Formula  Space group  System  Method  Remark  Result  experiment
FePdPt2  P4/mmm  +0.75% uniaxial strain along [110]  N12  -  net moment 1.0 μB/atom  -
CdZn4S3Te2  R3m  +1.5% isotropic strain within the (11-20) plane  Stillinger-Weber (force field)  -  lowest optical phonon at the zone centre (negative if imaginary) 37.41 cm⁻¹  -
Sc3ZnO  Pm-3m  -  vdW-DF-C09  -  lowest optical phonon at the zone centre (negative if imaginary) 161.2 cm⁻¹  -
kesterite CZTSe  -  -  HISS+SOC  -  theoretical smallest direct gap 1.087 eV  band gap = 1.0 eV (direct)
PdInO2  P63/mmc  -  SevenNet-l3i5 (machine-learned potential)  -  bulk modulus 127 GPa  -
Rb3KS2  P-4m2  -  PET-MAD-S 1.6 (machine-learned potential)  -  shear modulus (Hill average) 8.02 GPa; Young's modulus (Hill average) 21.00 GPa; elastic constant C11 28.88 GPa; elastic constant C12 14.80 GPa; elastic constant C13 11.23 GPa; elastic constant C33 32.32 GPa  -
Cd4S3Se  I4/mmm  -  DFT (r2SCAN)  -  theoretical smallest direct gap 1.305 eV  -
Mg3Mn2HgS6  P3m1  -  r2SCAN+rVV10  not the ground state  volume 23 Å³/atom  -
Lu2Ga2SiGe3O14  C2/m  -  DFT (r2SCAN)  -  density 7.308 g/cm³; mean distance to the nearest neighbour 1.880 Å; lattice constant a 11.57 Å; lattice constant b 6.807 Å; lattice constant c 6.696 Å; β of the conventional cell 124.2 °  -
Eu2O2Se  P-3m1  under uniaxial strain of -3% in the [11-20] direction  PBEsol+SOC  -  theoretical band gap 0.0 eV  -
NbO (niobium monoxide)  Pm-3m  under uniaxial strain of +0.5% in the [111] direction  MS2  -  volume 12 Å³/atom  unstrained NbO (Pm-3m): volume = 12.44 Å³/atom (diffraction)
D019 Fe3Ga  P63/mmc  +1.6% isotropic strain within the (10-10) plane  optB86b-vdW  -  net moment 1.6 μB/atom  -
BaScLiSSe2  Cmcm  -  evGW0@r2SCAN  -  theoretical smallest direct gap 3.146 eV  -
Mo2GeSi3  P4/mmm  -  hybrid DFT (HSE06)  -  energy of formation -0.4 eV/atom  -
Ni2PdIn  P4/mmm  lattice parameters set to Ni2AuIn values  DFT (r2SCAN)  -  lowest optical phonon at the zone centre (negative if imaginary) 93.66 cm⁻¹  -
BAl2As2Sb  Pm  -  DFT (PBEsol)  -  lowest optical phonon at the zone centre (negative if imaginary) 63.75 cm⁻¹  -